formula & symmetry & functional & remark & result & measured \\
\hline
PbB$_2$O$_3$F$_2$ & Iba2 & HSE06 hybrid DFT & - & calculated direct band gap 6.55 eV & - \\
NaV2O5 & Pmmn & HSE06 hybrid DFT & - & calculated direct band gap 1.56 eV & optical gap 0.9 eV (single crystal, 300 K, ellipsometry) \\
LiCuS & P4/nmm & HSE06 hybrid DFT & - & calculated direct band gap 3.17 eV & - \\
RbY$_2$CuS$_4$ & Cmcm & HSE06 hybrid DFT & - & calculated direct band gap 2.08 eV & - \\
LiYZr$_2$O$_6$ & Pca2$_1$ & HSE06 hybrid DFT & - & calculated direct band gap 6.08 eV & - \\
InZr2F9 & P-3m1 & DFT (PBE) & - & calculated direct band gap 3.99 eV & - \\
thorite (ThSiO$_4$) & - & HSE06 hybrid DFT & - & calculated direct band gap 7.09 eV; crystallographic density D$_x$ 6.69 g/cm3; energy above the lowest-energy combination of other phases -16 meV atom⁻¹ & density 6.668 g/cm³ (thorite, X-ray) \\
Rb2HgS2 & C2/m & HSE06 hybrid DFT & - & calculated direct band gap 3.53 eV & - \\
K$_2$PtI$_4$Br$_2$ & I4/mmm & r2SCAN+rVV10 & - & calculated direct band gap 0.56 eV & - \\
K2NaAlH6 & Fm-3m & HSE06 hybrid DFT & - & calculated direct band gap 3.93 eV & - \\
Cs5BiO5 & Cm & HSE06 hybrid DFT & - & calculated direct band gap 2.74 eV & - \\
Cs$_2$Mn$_4$SnTe$_3$ & Amm2 & r2SCAN+rVV10 & - & calculated direct band gap 0.82 eV & - \\
MgHfTe$_3$ & Fddd & HSE06 hybrid DFT & - & calculated direct band gap 0.38 eV & - \\
NbI$_3$Br$_2$ & C2/m & HSE06 hybrid DFT & - & calculated direct band gap 1.75 eV & - \\
SrMg4PbSb2 & R-3m & HSE06 hybrid DFT & - & calculated direct band gap 1.29 eV & - \\
SrZnSbH & P3m1 & HSE06 hybrid DFT & - & calculated direct band gap 2.20 eV; crystallographic density D$_x$ 5.32 g/cm3; energy above the lowest-energy combination of other phases -93 meV atom⁻¹ & - \\
La$_4$O$_4$Se$_3$ & Amm2 & HSE06 hybrid DFT & - & calculated direct band gap 2.28 eV & optical gap 1.9 eV (roughly, at an unstated temperature, by diffuse reflectance) \\
NaPr2OsO6 & P21/c & HSE06 hybrid DFT & 4f levels left out & calculated direct band gap 2.75 eV & - \\
CsSrI$_3$ & Cmcm & HSE06 hybrid DFT & - & calculated direct band gap 4.89 eV & - \\
Cs$_2$HgTe & Fm$\bar{3}$m & HSE06 hybrid DFT & - & calculated direct band gap 2.69 eV & - \\
Mg$_4$NiSiH$_4$ & Amm2 & HSE06 hybrid DFT & - & calculated direct band gap 1.63 eV & - \\
CsOsTeO$_6$ & P2/c & r2SCAN+rVV10 & - & calculated direct band gap 0.75 eV & - \\
Lu$_3$FeO$_6$ & Amm2 & HSE06 hybrid DFT & - & calculated direct band gap 3.77 eV & - \\
LiLa$_4$CuO$_8$ & Cmmm & DFT (PBE) & - & calculated direct band gap 0.90 eV & - \\